SiAs (space group Fd-3m) was studied in r2SCAN, where its net magnetization equals 0.0 μB/atom.
CsYSn4S10 (space group P-1) was studied in r2SCAN+rVV10, where its monolayer ionization potential equals 7.31 eV and its calculated band gap shift of the free-standing single layer relative to the bulk equals 0.25 eV.
YMo5 (space group P21/c) was studied in r2SCAN, where its net magnetization equals 0.0 μB/atom.
Within r2SCAN+rVV10, CuAl2SbO6 (space group P-1) (no spin) is found to have a heat of formation of -2.3 eV atom⁻¹.
YMnC (space group P42/nnm) was studied in r2SCAN, where its density equals 5.20 g/cm^3, its decomposition energy (negative if stable) equals 11 meV per atom, its cohesion energy equals 5.32 eV atom⁻¹ and its density of states at the Fermi level equals 0.54 per eV per atom.
Y2Zr2O7 (space group P-1) was studied in r2SCAN, where its elastic shear modulus equals 74 GPa and its modulus of elasticity equals 194 GPa.
MoAgAsS (space group P63mc) was studied in r2SCAN, where its incompressibility equals 99 GPa.
Within r2SCAN, Bi2SbSe5 (space group C2/m) is found to have a heat of formation of -0.3 eV atom⁻¹.
The (11-20) face of Cs4BaI6 (space group R-3c) was studied in r2SCAN, where its ionization potential equals 5.7 eV.
Cu2ZrO5 (space group P21/c) was studied in r2SCAN, where its net magnetization equals 0.0 μB/atom.
TiCoGe (space group Pnma) was studied in r2SCAN, where its net magnetization equals 0.3 μB/atom.
Rh2P (space group Fm-3m) was studied in r2SCAN, where its lowest optical phonon frequency ω_opt(Γ) equals 251 cm⁻¹ and its maximum zone-center phonon frequency without the nonanalytic correction equals 324 cm⁻¹.
Within r2SCAN, K2GeH6 (space group Fm-3m) (remark: the crystal is unstable) is found to have a mean reaction energy for full H2 release of 0.05 eV per molecule.
Within r2SCAN+rVV10, BiAuHfTe4 (space group P-3m1) is found to have a heat of formation of -0.4 eV atom⁻¹.
Cu2Zn3S4 (space group C2) was studied in r2SCAN+rVV10, where its V/N equals 18 Å³/atom.
CsCN (space group R3m) was studied in r2SCAN, where its net magnetization equals 0.0 μB/atom.
BiSnCl5 (space group C2) was studied in r2SCAN+rVV10, where its net magnetization equals 0.0 μB/atom.
Within HSE06, Ca2Os2O7 (space group C2) is found to have a calculated E_gap of 1.7 eV. When Ca2Os2O7 (weberite, orthorhombic, Imma) is measured, the band gap is 0.24 eV (20 K, optical reflectance).
Within PBEsol+DMFT at 600 K, MnN (space group F-43m) is found to have a magnetic-ion PDOS normalized to the total DOS at the poorer DMFT gap edge (0 when the gap is absent or determined by a wide band) of 0.00 %.
Within r2SCAN, FrAu (space group Pm-3m) is found to have a net magnetization of 0.0 μB/atom.
Within r2SCAN, NbO2F (space group R-3m) is found to have a calculated E_gap of 3.2 eV. In the lab, NbO2F (alloy, Pm-3m) shows a band gap of 3.1 eV (diffuse reflectance).
Sr9La6Al6Re2Tc2O35 (space group C2/m) was studied in r2SCAN, where its V/N equals 13 Å³/atom.
Within r2SCAN+rVV10, MgCoCuZn2As3 (space group P-3m1) is found to have a V/N of 18 Å³/atom.
Within r2SCAN, YIrB (space group P21/c) is found to have a heat of formation of -0.8 eV atom⁻¹.